Task: estimate the r2SCAN result for ordered Si0.5Ge0.5 (space group P3m1) (remark: doubtful: it includes the strain energy of another functional's geometry).
Answer: formation energy 0.0 eV atom⁻¹

Task: estimate the RPBE result for CsLiTa2O6 (space group P4/mmm) (remark: doubtful: it includes the strain energy of another functional's geometry).
Answer: formation energy -2.2 eV atom⁻¹

Task: estimate the LDA result for TaNbI8 (space group P422) (remark: doubtful: it includes the strain energy of another functional's geometry).
Answer: formation energy -0.8 eV atom⁻¹

Task: estimate the AM05 result for In3P2As (space group C222) (remark: doubtful: it includes the strain energy of another functional's geometry).
Answer: formation energy -0.2 eV atom⁻¹

Task: estimate the PBEsol result for ZrSc2SrO6 (space group R32).
Answer: formation energy -3.3 eV atom⁻¹

Task: estimate the PET-MAD-S 1.6 (machine-learned potential) result for B2 RhIn.
Answer: formation energy -0.5 eV atom⁻¹

Task: estimate the r2SCAN result for BaPbSn2Se6 (space group P4/mmm) (remark: doubtful: it includes the strain energy of another functional's geometry).
Answer: formation energy -0.6 eV atom⁻¹

Q: What does PBEsol give for Sn5O6 (space group P2_1/c) (remark: doubtful: it includes the strain energy of another functional's geometry)?
A: The formation energy is -1.4 eV atom⁻¹.

Q: What does PBEsol give for CdSnSeTe (space group P4/mmm) (remark: doubtful: it includes the strain energy of another functional's geometry)?
A: The formation energy is -0.3 eV atom⁻¹.

Q: What does PBEsol give for wurtzite LiF?
A: The formation energy is -2.9 eV atom⁻¹.
Experimentally, LiF (Fm-3m) has a formation enthalpy of -144.7 kcal/mol, or -3.137 eV/atom (298 K).

Q: What does optB88-vdW give for wurtzite ZnS (space group P6_3mc) (starting from the wurtzite structure)?
A: The formation energy is -0.9 eV atom⁻¹.
Measurements on ZnS (phase not stated) find a formation enthalpy of -1.0674 eV/atom (298.15 K).

Q: What does PBEsol give for ordered In0.8Ga0.2P0.6As0.4 (space group R3m)?
A: The formation energy is -0.2 eV atom⁻¹.

Task: estimate the r2SCAN+D3(BJ) result for wurtzite GaN (space group P63mc).
Answer: formation energy -0.7 eV atom⁻¹
In the lab, it shows a formation enthalpy of -37.7 kcal/mol (N2 equilibrium pressure).

Q: What does MACE-MPA-0 (machine-learned potential) give for Si3GeSn2 (space group Imm2)?
A: The formation energy is 0.1 eV atom⁻¹.

Task: estimate the PBE result for CuTi (space group R-3m).
Answer: formation energy 0.1 eV atom⁻¹
When CuTi (P4/nmm) is measured, the formation enthalpy is -22.2 kJ/mol (powder, calorimetry).

Task: estimate the PBE result for Sc2AuZnGe2 (space group Pmm2) (remark: doubtful: it includes the strain energy of another functional's geometry).
Answer: formation energy -0.6 eV atom⁻¹